DFT results

tetragonal Li<sub>2</sub>CaOsN<sub>4</sub> (lithium calcium osmium nitride) in I-42m by PBE => E<sub>form</sub> -0.41 eV/atom
tetragonal CuFeBr<sub>4</sub> (copper iron bromide) in P-42c by HSE06 => cell volume per atom 36.0 A^3/atom
AuGa2O4H in R-3m by HSE06 => calculated bandgap energy 1.74 eV
CsAgI3 in I4/mmm by r²SCAN => cell volume per atom 41.4 A^3/atom
tetragonal Bi<sub>4</sub>CuCoO<sub>8</sub> (bismuth copper cobalt oxide) in P-4 by r²SCAN+U => maximum on-site magnetic moment 2.56 μ_B, volume magnetization μ<sub>0M</sub> 0.00 T, energy advantage of parallel spin alignment over the best alternative arrangement -3 meV per magnetic atom
tetragonal Gd-Y-Mg-Au compound GdYMg<sub>2</sub>Au<sub>4</sub> in P4/mmm by r²SCAN => shear modulus 12 GPa, modulus of elasticity in tension 35 GPa
orthorhombic NaLiS (sodium lithium sulfide) in Pnma by r²SCAN => r2SCAN electronic dielectric constant 3.69
orthorhombic Eu-Cu-Sn compound EuCuSn<sub>2</sub> in Cmcm by r²SCAN => calculated bandgap energy 0.00 eV
monoclinic BPH<sub>2</sub>F<sub>6</sub> in P2<sub>1</sub>/m by r²SCAN+D4 => cell volume per atom 11.5 A^3/atom
CsNaF2 in Cmcm by r²SCAN => net spin moment 0.00 Bohr magnetons per atom
monoclinic Ta<sub>5</sub>WTe<sub>4</sub> (tantalum tungsten telluride) in C2/m, spin polarization neglected by r²SCAN+rVV10 => E<sub>form</sub> -0.26 eV/atom
tetragonal TlAgTe<sub>2</sub> (thallium silver telluride) in I-4m2 by PBE => net spin moment 0.00 Bohr magnetons per atom
orthorhombic KP<sub>4</sub>N<sub>7</sub> in Pnma, gap: HSE06, wavelength: 589, thickness: 500 by an independent-particle absorption spectrum (r²SCAN, shifted to HSE06's gap) => calculated optical absorption edge minus bandgap 0.30 eV, real refractive index (589 nm) 1.96, Δn at 589 nm 0.041
rhombohedral AgCrSe<sub>2</sub> (silver chromium selenide) in R3m, transition: Curie by PBE force theorem, Monte Carlo => T<sub>C</sub> from force-theorem J<sub>ij</sub> 131 K
tetragonal HgSi<sub>2</sub>S<sub>5</sub> in I-4 by PBE => calculated bandgap energy 2.95 eV
trigonal CsBiTe<sub>2</sub> (cesium bismuth telluride) in P-3m1 by r²SCAN+rVV10 => density ρ 6.10 g cm⁻³, decomposition energy (negative if stable) 10 meV per atom, cohesive energy 2.81 eV/atom
triclinic Li<sub>2</sub>TiGeO<sub>5</sub> in P-1 by an optimally tuned hybrid (PBE-based) => optimally tuned α<sub>SR</sub> 23.4 %, spatial spread of the Wannier orbital on which the hybrid functional is tuned 1.10 Å²
LiInSi<sub>2</sub>O<sub>6</sub> pyroxene by HSE06 => calculated lowest direct bandgap 5.84 eV
trigonal Na<sub>2</sub>BaSe<sub>2</sub> (sodium barium selenide) in P-3m1 by DD-RSH-CAM with spin-orbit coupling => calculated bandgap energy 4.30 eV
triclinic LiSeO<sub>3</sub>F in P1 by r²SCAN => shear modulus 3.4 GPa, modulus of elasticity in tension 8 GPa
cubic Na-Ca-Bi compound NaCaBi in F-43m by r²SCAN+rVV10 => cell volume per atom 34.4 A^3/atom
PmHO in R-3m by r²SCAN => E<sub>form</sub> -2.40 eV/atom
monoclinic NiAsP in Cc by r²SCAN => E<sub>form</sub> -0.28 eV/atom
beta-Na2S2 in P63/mmc by HSE06 => cell volume per atom 22.3 A^3/atom [expt.: Na2S2 (R-3m): volume 26.23 Å³/atom (diffraction)]
tetragonal AgZn<sub>2</sub>InS<sub>4</sub> (silver zinc indium sulfide) in I-4 by r²SCANh => cell volume per atom 21.8 A^3/atom
orthorhombic Mn-Rh compound MnRh in Pbcm by PBE => net spin moment 0.00 Bohr magnetons per atom
orthorhombic KIn<sub>4</sub>Cl<sub>5</sub> (potassium indium chloride) in Immm by r²SCAN+rVV10 => density ρ 3.59 g cm⁻³, decomposition energy (negative if stable) 94 meV per atom, cohesive energy 3.00 eV/atom
rhombohedral MnFeCrTcO<sub>6</sub> in R3 by r²SCAN+U => E<sub>form</sub> -1.93 eV/atom
orthorhombic Cs<sub>2</sub>AgAsSe<sub>4</sub> in Fddd by r²SCAN+rVV10 => cell volume per atom 34.3 A^3/atom
Ca2La3Fe3O12 in P1 by r²SCAN => net spin moment 0.00 Bohr magnetons per atom
MnPd2Bi in Fm-3m by r²SCAN+rVV10 => net spin moment 1.13 Bohr magnetons per atom
TaPdPt in Ama2 by r²SCAN => cell volume per atom 16.0 A^3/atom